Q: What does PBEsol+DMFT give for tetragonal Al1 Ni6 S2 (I4mm)?
A: The largest lasting moment of a d shell in the paramagnet is 0.288 μB, the largest instantaneous moment of a d shell is 1.034 μB and the mass enhancement of the quasiparticles is 1.628.

Q: What does HSE06+BSE give for Zn2SSe (I-42d)?
A: The refractive index at 589 nm with excitons is 2.742.

Experiment gives unstrained CuGaO2 (Pna21) a band gap of 1.47 eV (powder, diffuse reflectance absorption edge).
Task: estimate the HSE06 hybrid DFT result for 3R-CuGaO₂ (+3.38% shear, axes [1-100] and [0001]).
Answer: calculated smallest direct gap 3.789 eV, energy relative to the unstrained cell 1.111 meV/atom and shear stress 0.933 GPa

Q: What does PET-OMat-S (machine-learned potential) give for SiTe2 (P21/c)?
A: The volume is 34.9 Å³/atom.

When Pt1 Te2 (P-3m1) is measured, the volume is 24.43 Å³/atom (diffraction).
Q: What does rev-vdW-DF2 give for hexagonal Pt1 Te2 (P6₃mc)?
A: The volume is 26.3 Å³/atom.

Task: estimate the HSE06 hybrid DFT result for Cs3SO4H (P-43m) (on the lattice of Cs3SO4F).
Answer: bulk modulus 21 GPa

Q: What does RPA@r2SCAN give for Nb2Pd (Fmmm)?
A: The formation energy is -0.24 eV/atom.

Task: estimate the r2SCAN meta-GGA result for SrAs2O6 (P-31m) (at 7.5 GPa).
Answer: hole mass (harmonic mean over directions) 3.002 m_e

Q: What does GGA-PBEsol give for trigonal Ge4 Ir1 (P3₁21) (uniaxial [11-20] strain of -1%)?
A: The density of states within about 0.4 eV of the Fermi level is 0.249 states/eV per atom, the energy relative to the unstrained cell is 0.692 meV/atom and the uniaxial stress, positive in tension is -1.346 GPa.

Experimentally, unstrained Ti3Ir (Pm-3n) has a volume of 15.64 Å³/atom (diffraction).
Task: estimate the DFT-LDA result for A15 Ti₃Ir (uniaxial [001] strain of +2%).
Answer: volume 14.9 Å³/atom

Q: What does PBEsol+SOC give for monoclinic Mn1 Pd4 Pt1 (C2/m) (+3% equibiaxial strain in (001))?
A: The magnetic moment is 0.00 μB/atom.

Task: estimate the r2SCAN meta-GGA result for tetragonal Au2 Ba2 Cd1 Mg4 Zn1 (P4mm).
Answer: formation energy -0.42 eV/atom

Q: What does rVV10 give for trigonal Re2 S7 Se1 Sn2 (P3m1)?
A: The density of states within about 0.4 eV of the Fermi level is 0.502 states/eV per atom, the spin polarisation near the Fermi level is 25.61 %, the shear modulus (Hill average) is 20.91 GPa, the Young's modulus (Hill average) is 53.96 GPa, the elastic constant C11 is 116.0 GPa and the elastic constant C12 is 51.79 GPa.

Task: estimate the r2SCAN meta-GGA result for orthorhombic Au4 Pt1 (Immm).
Answer: formation energy 0.02 eV/atom

Task: estimate the GGA-PBEsol result for CsCN (Cc) (at 0.5 GPa).
Answer: shear modulus (Hill average) 3.52 GPa, Young's modulus (Hill average) 9.78 GPa and Poisson's ratio (Hill average) 0.391

Task: estimate the SCAN+rVV10 result for orthorhombic Br3 Cl1 Cs2 Ge1 (Immm) (-3% equibiaxial strain in (001)).
Answer: calculated smallest direct gap 1.107 eV